orthorhombic Y3FeCrN5 [Imm2, #44]
functional: r2SCAN
mean atomic volume: 12.4 Å³ per atom

orthorhombic KVO2 [Pbca, #61]
functional: r²SCAN+U
mean atomic volume: 15.9 Å³ per atom

orthorhombic CrTiO4 [Cmmm, #65]
functional: PBE
mean atomic volume: 10.2 Å³ per atom

orthorhombic BaSrSi [Pnma, #62]
functional: r2SCAN
mean atomic volume: 36.2 Å³ per atom

KMgAlH6 [I4/mmm]
functional: r2SCAN
mean atomic volume: 11.7 Å³ per atom

tetragonal MgP4 [P41212, #92]
functional: LAK
mean atomic volume: 20.0 Å³ per atom
observed: MgP4 (P21/c): volume 19.46 Å³/atom (diffraction)

Cs2TiI6 [Fm-3m]
functional: PBE
mean atomic volume: 46.0 Å³ per atom

ZnMnTe2 [P4/nmm]
functional: r²SCAN+rVV10
mean atomic volume: 28.1 Å³ per atom

CsLiHg2S3 [R3m]
functional: r²SCAN+rVV10
mean atomic volume: 25.8 Å³ per atom

cubic Cs2OsCdH6 [Fm-3m, #225]
functional: r2SCAN
mean atomic volume: 19.3 Å³ per atom

rhombohedral BaBC3N3 [R-3c, #167]
functional: r2SCAN
mean atomic volume: 15.6 Å³ per atom

MnTi4N5 [I4/mmm]
functional: r2SCAN
mean atomic volume: 9.5 Å³ per atom